First-principles data

Compound	Space group	Functional	Result	experiment
CsMgTeF	#111	HSE06	calculated least direct gap 3.33 eV	-
RbTi2O4F	Pna21	HSE06	calculated least direct gap 4.61 eV; calculated band gap with spin-orbit coupling 4.61 eV; density 3.43 g/cm³; energy above competing phases 55 meV/atom	-
Cs2Mg2Se2S	#139	HSE06	calculated least direct gap 2.89 eV; calculated band gap with spin-orbit coupling 2.50 eV; density 3.96 g/cm³; energy above competing phases 167 meV/atom	-
CoAl2O4	Fd-3m	r2SCANh	calculated least direct gap 4.15 eV; density 4.46 g/cm³; energy above competing phases -52 meV/atom	density = 4370 kg/m³ (291 K); CoAl2O4 (Fd-3m): band gap = 3.9 eV (powder, nanostructure, diffuse reflectance)
BaSiSe3	#62	HSE06	calculated least direct gap 2.90 eV; calculated band gap with spin-orbit coupling 2.71 eV	-
MgAl3SiO6(BO3)	#62	HSE06	calculated least direct gap 6.75 eV	-
AgTiF7	#13	HSE06	calculated least direct gap 2.96 eV; calculated band gap with spin-orbit coupling 2.78 eV	-
Zn5S3F4	C2221	HSE06	calculated least direct gap 3.45 eV	-
pyrochlore La2Ir2O7	-	r2SCANh	calculated least direct gap 0.33 eV; density 8.96 g/cm³; energy above competing phases 21 meV/atom	-
CsTlTi2O5	#8	HSE06	calculated least direct gap 4.26 eV; calculated band gap with spin-orbit coupling 4.02 eV; density 5.33 g/cm³; energy above competing phases 26 meV/atom	-
In2SiO5	Pnnm	HSE06	calculated least direct gap 3.96 eV; calculated band gap with spin-orbit coupling 3.84 eV	-
Ca3CdO4	I4/mmm	HSE06	calculated least direct gap 4.09 eV; calculated band gap with spin-orbit coupling 3.25 eV; density 4.54 g/cm³; energy above competing phases 0 meV/atom	-
Li7BiS2	#139	r2SCAN+rVV10	calculated least direct gap 1.71 eV	-
LiCuHgSiS4	#82	HSE06	calculated least direct gap 2.21 eV; density 4.44 g/cm³; energy above competing phases 4 meV/atom	-
ordered Mg0.5Hg0.5SiO3	#15	r2SCAN	calculated least direct gap 3.02 eV	-
Ag2Te3O8	#19	HSE06	calculated least direct gap 2.87 eV; calculated band gap with spin-orbit coupling 2.83 eV	-
LaOBr	#139	HSE06	calculated least direct gap 5.67 eV	LaOBr (P4/nmm): optical gap = 5.35 eV (powder, diffuse reflectance edge)
GeSi7	I-42m	HSE06	calculated least direct gap 1.23 eV; calculated band gap with spin-orbit coupling 1.02 eV; density 2.74 g/cm³; energy above competing phases 6 meV/atom	-
Ba6Sr4V6O25	#1	HSE06	calculated least direct gap 3.68 eV	-
Ce2W3O12	#15	HSE06	calculated least direct gap 3.17 eV; density 6.64 g/cm³; energy above competing phases -23 meV/atom	density = 6.77 g/cm³ (298 K)
Sr2Si3O8	#14	HSE06	calculated least direct gap 6.13 eV; calculated band gap with spin-orbit coupling 6.13 eV; density 3.34 g/cm³; energy above competing phases 41 meV/atom	-
BeScAlO4	#62	HSE06	calculated least direct gap 6.39 eV	-
Rb2NaVSe4	#70	HSE06	calculated least direct gap 2.21 eV; calculated band gap with spin-orbit coupling 2.20 eV	-
RbScTe2	R-3m	r2SCANh	calculated least direct gap 2.09 eV; calculated band gap with spin-orbit coupling 1.33 eV; density 4.66 g/cm³; energy above competing phases 8 meV/atom	-
In4Ga3O9(AsO4)	R3	HSE06	calculated least direct gap 2.62 eV; calculated band gap with spin-orbit coupling 2.62 eV	-
Na3Cd2SbO6	#12	HSE06	calculated least direct gap 3.28 eV	-
BaAl2ZrO6	#15	HSE06	calculated least direct gap 6.39 eV	-
La12W4O25Cl10	#1	HSE06	calculated least direct gap 3.81 eV	-
GaWO4F	C2/c	HSE06	calculated least direct gap 5.65 eV; calculated band gap with spin-orbit coupling 5.39 eV	-
ZnInAlSnN4	#7	HSE06	calculated least direct gap 2.11 eV	-
InSiS3	#148	HSE06	calculated least direct gap 2.85 eV; calculated band gap with spin-orbit coupling 2.20 eV	-
Ba3TeS2	#164	HSE06	calculated least direct gap 2.64 eV; calculated band gap with spin-orbit coupling 2.04 eV	-